Calculated properties

According to HSE06@PBE, Mg2SnSiN4 in No. 82 (+1.5% (100) biaxial strain) has a calculated band-gap energy of 3.1 eV. At the DFT-PBEsol level, Zn2HfSiO6 in No. 146 shows a V/N of 10 A^3/atom. Experiment gives TiRu (Pm-3m) a = 3.067 Å (B2). At the DFT-PBE level, B2 TiRu in No. 221 shows a D_calc of 8.467 g/cm^3, a mean NN distance of 2.667 Å, a lattice parameter along the a axis of 3.080 Å and an average distance from the Ru site to its 8 nearest neighbors of 2.667 Å. At the PET-OMat-S+D3(BJ) (machine-learned potential) level, AlGa4As5 in No. 82 shows a Debye temperature (elastic) of 330.4 K. At the DFT-PBEsol level, Pt4Ni2Ge2Si in No. 38 (-1% (001) biaxial strain) shows a V/N of 14 A^3/atom. At the DFT-r2SCAN level, Al2Se3 in R3 (+2.25% biaxial strain in the (0001) plane, other dimensions held) shows an electron effective mass of 0.20 m_0. At the EAM (force field) level, TiWAl6 in No. 123 (-0.8% (001) biaxial strain) (remark: doubtful: it relaxed to a cell whose proportions differ from the given one's by over 8%) shows a V/N of 17 A^3/atom. According to DFT-r2SCAN, Ag3PS4 in No. 31 has a reciprocal of the direction-averaged inverse hole effective mass of 0.971 m_0. At the DFT-PBE level, SnMoO5 in No. 38 (remark: doubtful) shows a DOS within ~0.2 eV of E_F of 0.106 states/eV per atom. As measured, GaSe (P63mc) has a volume of 24.41 Å³/atom (diffraction). At the CHGNet 0.3.0+D3(BJ) (machine-learned potential) level, 4H-GaSe shows a V/N of 24 A^3/atom. At the DFT-r2SCAN level, Rb2Na4Mn2O5 in P42/mnm shows a maximum local spin moment of 4.170 μB. At the DFT-PBEsol level, Si-III (+3% (001) biaxial strain) shows a ΔE vs. the undeformed cell of 18.12 meV per atom and an average of the two in-plane principal stresses (tension taken as positive) of 5.303 GPa. At the DFT (LDA) level, ilmenite TiFeO3 in R-3 (+2.4% biaxial strain in the (0001) plane) shows a net spin moment of 0.8 μB/atom. At the PET-OMat-S+D3(BJ) (machine-learned potential) level, Ga2AlN3 in P63mc shows a V/N of 11 A^3/atom. In the lab, TlS (TlS II, α-NaFeO2 type, R-3m) shows an optical gap of 1.0 eV (298 K, high-pressure phase retained at ambient pressure, uncertainty 0.1 eV, optical absorption). At the HSEsol level, tetragonal TlS in No. 140 (under 2 GPa) shows a calculated direct band gap of 1.320 eV. According to mBJ, In3GaAlN5 in No. 160 has an electron effective mass of 0.16 m_0. Experiment gives Bi (R-3m) a density of 9750 kg/m³ (at STP). According to DFT-PBE, Bi in No. 225 has a D_calc of 10.87 g/cm^3, a mean NN distance of 3.560 Å, a lattice parameter along the a axis of 5.035 Å and an average distance from the Bi site to its 12 nearest neighbors of 3.560 Å. According to PET-OMAD-S (machine-learned potential), Ga2Al2N3P in Pm has a Voigt–Reuss–Hill shear modulus of 63.21 GPa, a Young's modulus (Voigt–Reuss–Hill average) of 165.3 GPa, a VRH Poisson's ratio of 0.308, a Vickers hardness predicted by an empirical model of 9.545 GPa, an isotropic aggregate V_P of 7.290 km s⁻¹ and an aggregate shear-wave velocity V_S of 3.843 km s⁻¹. At the DFT-PBEsol level, W2CoB2 in No. 71 (uniaxial strain ∥ [100]: -0.5%) shows a d_max from B to its first coordination shell of 2.060 Å and a ⟨ε_⊥⟩ of 0.154 %. According to DFT-r2SCAN, monoclinic K2SnCl6 (+2.4% (010) biaxial strain) (remark: doubtful) has a reciprocal of the direction-averaged inverse hole effective mass of 3.372 m_0. According to GFN1-xTB (tight binding), Mo3VS8 in No. 44 (remark: doubtful: it relaxed to a cell whose proportions differ from the given one's by over 8%) has a DOS within ~0.4 eV of E_F of 0.461 states/eV per atom. At the SevenNet-0 (machine-learned potential) level, Ba3ZrSn2O9 in Cmmm (-1.5% biaxial strain in the (001) plane) shows a ΔE vs. the undeformed cell of 6.328 meV per atom and an average of the two in-plane principal stresses (tension taken as positive) of -4.648 GPa. At the PET-MAD-S 1.6 (machine-learned potential) level, GeBiSbSe4 in I-4m2 (at 2 GPa) shows a V/N of 26 A^3/atom. In the lab, NdFeO3 (orthorhombic perovskite, Pnma) at ambient pressure shows a density of 6.97 g/cm³ (X-ray density). According to DFT-PBEsol, NdFeO3 in No. 221 (under 5 GPa) (remark: not the ground state) has a lattice parameter along the a axis of 3.738 Å, a D_calc of 7.891 g/cm^3, a mean NN distance of 2.024 Å, a shortest Nd–neighbor distance in the first coordination shell of 2.643 Å, a d_max from Nd to its first coordination shell of 2.643 Å and a volumetric change of -2.354 %.